Simulation summary

tantalum zirconium nitride (Ta2ZrN3) in P-62c, hexagonal
functional: PBEsol
lowest optical phonon at the zone centre (negative if imaginary): 143.3 cm⁻¹
resistivity from phonons at 300 K (in the basal plane): 28.12 μΩ cm
resistivity from phonons at 300 K (along c): 17.23 μΩ cm
electron-phonon coupling constant λ: 0.293
electrons' mean free path at 300 K: 9.787 nm

Zr-Ag-Cu compound Zr3Ag3Cu2 in P-62m, hexagonal
functional: r2SCAN
density of states within about 0.2 eV of the Fermi level: 1.008 states/eV per atom
shear modulus (Hill average): 32.74 GPa
Young's modulus (Hill average): 89.81 GPa
elastic constant C11: 172.4 GPa
elastic constant C12: 84.89 GPa
elastic constant C13: 103.8 GPa

Y-Ru-Au compound Y3Ru2Au in P4/mmm, tetragonal
functional: LDA
remark: doubtful
density of states within about 0.2 eV of the Fermi level: 0.466 states/eV per atom

ordered SnS0.4Se0.4Te0.2 in R3m, rhombohedral
functional: r2SCAN
theoretical band gap: 0.28 eV

rubidium tantalum fluoride (Rb2TaF4) in I4/mmm, tetragonal, on the lattice of Rb2VF4
functional: r2SCAN+D3(BJ)
density of states within about 0.4 eV of the Fermi level: 0.635 states/eV per atom

ordered TiS1.25Te0.75 in P3m1, trigonal
functional: rVV10
volume: 23.0 Å³ per atom

Co-Ni-Al compound CoNi3Al2 in P2/m, monoclinic
functional: optB88-vdW
density of states within about 0.2 eV of the Fermi level: 0.815 states/eV per atom
spin polarisation near the Fermi level: -32.88 %
largest spin moment on one atom: 1.229 μB

Os-Cu-Al compound OsCuAl in P4/nmm, tetragonal
functional: PBEsol
elastic constant C33: 215.0 GPa
elastic constant C44: 131.7 GPa
Poisson's ratio (Hill average): 0.281
longitudinal speed of sound in a polycrystal: 5.337 km/s
transverse speed of sound in a polycrystal: 2.945 km/s
elastic Debye temperature: 415.0 K

wurtzite indium(III) antimonide
functional: r2SCAN
lattice constant a: 4.624 Å
lattice constant c: 7.610 Å
density: 5.574 g/cm³
mean distance to the nearest neighbour: 2.837 Å
shortest distance from In to its first shell of neighbours: 2.837 Å
longest distance from In to its first shell of neighbours: 2.847 Å
experimental value: InSb (P63mc): a = 4.571, c = 7.522 Å (nanostructure, X-ray diffraction); InSb (cubic, F-43m): density 5.74 g/cm³ (at the melting point)

CaLa2SiN in P4/mmm, tetragonal
functional: PBEsol
formation energy: -0.87 eV per atom

ordered AlP0.25As0.75 in Pmm2, orthorhombic
functional: rSCAN
remark: doubtful: it includes the strain energy of another functional's geometry
formation energy: -0.67 eV per atom

TaWTi in Amm2
functional: r2SCAN
volume: 16.8 Å³ per atom

Co-Rh compound Co4Rh in I4/m, tetragonal, +2% biaxial strain in the (001) plane
functional: PBEsol
density of states within about 0.2 eV of the Fermi level: 1.287 states/eV per atom
spin polarisation near the Fermi level: -56.47 %
largest spin moment on one atom: 1.767 μB

YScSe2O6F2 in Pm, monoclinic
functional: PBEsol
volume: 15.3 Å³ per atom

lanthanum yttrium germanide (La2YGe) in P4/mmm, tetragonal
functional: HSE06
elastic constant C13: 34.57 GPa
elastic constant C33: 79.28 GPa
elastic constant C44: 39.80 GPa
Poisson's ratio (Hill average): 0.239
longitudinal speed of sound in a polycrystal: 3.668 km/s
transverse speed of sound in a polycrystal: 2.150 km/s

Pt-Rh compound Pt5Rh in P4/mmm, tetragonal
functional: PET-OMat-S (machine-learned potential)
bulk modulus: 239 GPa

CuAlSe2 (copper aluminium diselenide) in P42/m, tetragonal, +2.25% biaxial strain in the (001) plane, other dimensions held
functional: r2SCANh
theoretical band gap: 3.59 eV
experimental value: unstrained CuAlSe2 (I-42d): band gap 2.67 eV (295 K)

Mg-Pd-Cu compound MgPd2Cu in Fm-3m, cubic
functional: PET-OMat-S (machine-learned potential)
shear modulus (Hill average): 41.97 GPa
Young's modulus (Hill average): 112.7 GPa
elastic constant C11: 140.1 GPa
elastic constant C12: 108.9 GPa
elastic constant C44: 79.36 GPa
Poisson's ratio (Hill average): 0.343

cesium silver thallium chloride (CsAg2TlCl4) in P2/m, monoclinic
functional: r2SCAN+D4
remark: without LO-TO splitting
highest zone-center phonon: 201 cm⁻¹

tin platinum oxide (SnPt3O8) in C2/m, monoclinic
functional: HSE06
remark: doubtful: it includes the strain energy of another functional's geometry
energy of mixing from PtO2 and SnO2 in the Pnnm structure: 8.347 meV/atom

TiCuAl6 in Cmmm
functional: PET-OMAD-S (machine-learned potential)
volume: 15.5 Å³ per atom

CuPt4 in I4/m, +1.6% biaxial strain in the (001) plane
functional: LDA
volume: 14.3 Å³ per atom

MgGeN2 (magnesium germanium nitride) in I-42d, tetragonal, at 3 GPa
functional: r2SCAN
lowest optical phonon at the zone centre (negative if imaginary): 260.3 cm⁻¹
mean lattice thermal conductivity at 300 K: 71.44 W/(m K)
lattice thermal conductivity across the c axis at 300 K: 70.14 W/(m K)
lattice thermal conductivity along the c axis at 300 K: 74.03 W/(m K)
mean lattice thermal conductivity at 300 K with a single isotope of each element: 80.34 W/(m K)

V-Rh compound VRh4 in I4/m, tetragonal
functional: PBEsol
formation energy: -0.25 eV per atom